First-principles data

Q: What does PET-OMat-S (machine-learned potential) give for MnFe3 (space group C2/m)?
A: The cell volume per atom is 11.0 Å3/atom.

Task: estimate the DFT (LDA) result for Al3Ga4As7 (space group R3m).
Answer: cell volume per atom 22.3 Å3/atom

Task: estimate the DFT-PBEsol result for Ag2NiSn (space group P4/nmm).
Answer: cell volume per atom 16.1 Å3/atom

Task: estimate the DFT-PBE result for ScInN2 (space group P3m1).
Answer: cell volume per atom 15.4 Å3/atom

Task: estimate the PET-OMat-S (machine-learned potential) result for PbMgSSe (space group P4/mmm).
Answer: cell volume per atom 24.8 Å3/atom

Q: What does SevenNet-l3i5 (machine-learned potential) give for SrZrO3 (strontium zirconium trioxide) (space group Pm-3m) (at 12 GPa)?
A: The cell volume per atom is 13.8 Å3/atom.
Experiment gives SrZrO3 (Pnma) at ambient pressure a volume of 13.79 Å³/atom (diffraction).

Q: What does WC give for Ru3Ni (space group P-6m2) (+1% biaxial strain in the (0001) plane)?
A: The cell volume per atom is 13.0 Å3/atom.

Q: What does PET-OMAD-S (machine-learned potential) give for PbOsPAs (space group P3m1)?
A: The cell volume per atom is 23.7 Å3/atom.

Q: What does DFT-PBE give for InAl4P5 (space group R3m) (-2% uniaxial strain along [0001])?
A: The cell volume per atom is 21.6 Å3/atom.

Task: estimate the PET-OMAD-S (machine-learned potential) result for In2PSb (space group Pmm2).
Answer: cell volume per atom 29.7 Å3/atom

Task: estimate the DFT-PBEsol result for cubic aluminum monophosphide.
Answer: cell volume per atom 20.5 Å3/atom

Task: estimate the PET-MAD-S 1.6+D3(BJ) (machine-learned potential) result for CuBiS2 (space group I-42d).
Answer: cell volume per atom 23.6 Å3/atom
When CuBiS2 (Pnma) is measured, the volume is 21.85 Å³/atom (diffraction).